Computed values

monoclinic Au₂MgF₈ (space group C2/m, no. 12), -4.5% biaxial strain parallel to (001) | HSE06+D3(BJ) | computed lowest direct bandgap 4.217 eV | elastic strain energy 28.17 meV/atom | mean in-plane stress (negative in compression) -8.044 GPa
AsF3 (space group Pna21) | PBEsol+D3 | computed lowest direct bandgap 4.673 eV
monoclinic TaLaO₄ (space group C2/c, no. 15) | HSE06 | computed lowest direct bandgap 5.872 eV
rhombohedral HgCd₃S₃Se (space group R3m, no. 160) | PBEsol | computed lowest direct bandgap 0.423 eV
orthorhombic SbNbO₄ (space group Cmc2₁, no. 36) | HSE06 | computed lowest direct bandgap 3.582 eV [lab value: SbNbO4 (Pna21): band gap 3.1 eV (powder, diffuse reflectance)]
BaPb2F6 (space group Immm) | HSE06 | computed lowest direct bandgap 6.308 eV
Zn4SSe3 (space group P-43m), at 2 GPa | DD-r²SCANH | computed lowest direct bandgap 3.001 eV
RbIO3 (space group Pmn21) | DSH | computed lowest direct bandgap 4.484 eV | median optical excitation energy 9.360 eV [lab value: RbIO3 (R3m): band gap 4.0 eV (powder)]
monoclinic Al₂Cs₂P₂S (space group C2/m, no. 12) | HSE06 | computed lowest direct bandgap 2.830 eV
InAl3AsSb3 (space group P3m1) | r2SCAN (remark: doubtful: the gap is so narrow that the bands may be crossed or inverted) | computed lowest direct bandgap 0.078 eV
monoclinic Al₄SbN₃ (space group P2₁, no. 4) | PBEsol | computed lowest direct bandgap 1.686 eV
rhombohedral TaKO₃ (space group R3̄, no. 148) | r2SCAN | computed lowest direct bandgap 5.207 eV [lab value: TaKO3 (Pm-3m): smallest direct gap 4.15 eV (295 K, spectroscopic ellipsometry)]